DFT results

cubic BInTa3 (Pm-3m, cubic) by PET-MAD-S 1.6 (machine-learned potential) -> atomic volume 16.6 Å³ per atom
trigonal F6InNaSn (P312, trigonal) by r2SCAN -> atomic volume 18.0 Å³ per atom
trigonal Fe3Si2Ti (P-3m1, trigonal) by PBEsol -> atomic volume 10.8 Å³ per atom
MgPd2Cu (Fm-3m) by HISS+SOC -> lowest zone-centre optic mode frequency (negative when imaginary) 144.6 1/cm
rhombohedral CuYZn4 (R3m, rhombohedral) by PBEsol -> E_f -0.17 eV atom⁻¹
Ca2CdWO6 (R3) by SCAN+rVV10 -> atomic volume 13.1 Å³ per atom
rhombohedral elemental antimony (R-3m, rhombohedral), +3% biaxial strain in (10-10), no Poisson relaxation by PBEsol (remark: without LO-TO splitting) -> top zone-centre optical mode 142 1/cm; vs measured: unstrained Sb (rhombohedral beta-phase (grey arsenic type), R-3m): highest zone-centre phonon = 149.2 cm⁻¹ (Raman spectroscopy)
hexagonal Al2Cu3La (P6/mmm, hexagonal) by HSE06 (remark: doubtful) -> electronic DOS in a window of about ±0.2 eV centered on the Fermi energy 0.458 states/eV per atom